Simulation summary

Task: estimate the r2SCAN result for PdCa₄Ge₃ [Pmm2].
Answer: imaginary dielectric function ε_2 (interband only) at 0.5 eV 14, imaginary dielectric function ε_2 (interband only) at 0.75 eV 18, imaginary dielectric function ε_2 (interband only) at 1 eV 14, imaginary dielectric function ε_2 (interband only) at 1.25 eV 13, imaginary dielectric function ε_2 (interband only) at 1.5 eV 9.4 and imaginary dielectric function ε_2 (interband only) at 2 eV 13

Q: What does r²SCAN+rVV10 give for KTlSn2Br6 [R3]?
A: The CBM effective mass is 1.30 m_e.

Task: estimate the r2SCAN result for MnNiPdAl [F-43m].
Answer: d ln M/d ln V 0.45 and inverse volume compressibility 158 GPa

Task: estimate the r²SCAN+rVV10 shifted to the HSE06 gap result for C₇H₄Cl₄FGaO [P2₁/m].
Answer: direct absorption edge (α = 1 μm⁻¹) 3.78 eV, theoretical absorption onset relative to the band gap 0.07 eV, direct absorption edge (α = 10 μm⁻¹) 3.80 eV, direct optical absorption coefficient α at λ = 589 nm 0.00 per μm and η_max of an ideal 0.5 μm thick solar cell (direct transitions only) 0.3 %

Task: estimate the r2SCAN result for Ti₅B₆ [Cmmm].
Answer: mean Bader charge on titanium atoms 1.37 e and mean Bader charge on boron atoms -1.14 e

Task: estimate the r²SCAN shifted to the HSE06 gap result for Ag₂YF₆ [C2/m].
Answer: refractive index for 589 nm light polarised at an angle of 12° to the a-axis 0.60, index of refraction for b-polarized light (589 nm) 1.54 and principal refractive index at 589 nm (axis inclined 23° to c) 1.72

In experiments on Pd4Tm3Ge4 (Immm), the volume is 18.25 Å³/atom (diffraction).
Task: estimate the r2SCAN result for Pd₄Tm₃Ge₄ [Immm].
Answer: volume per atom 18 A^3/atom

Q: What does r2SCAN give for Ni6ZnAl [P-6m2]?
A: The mean Bader charge on nickel atoms is -0.39 e, the mean Bader charge on zinc atoms is 0.33 e and the mean Bader charge on aluminum atoms is 1.99 e.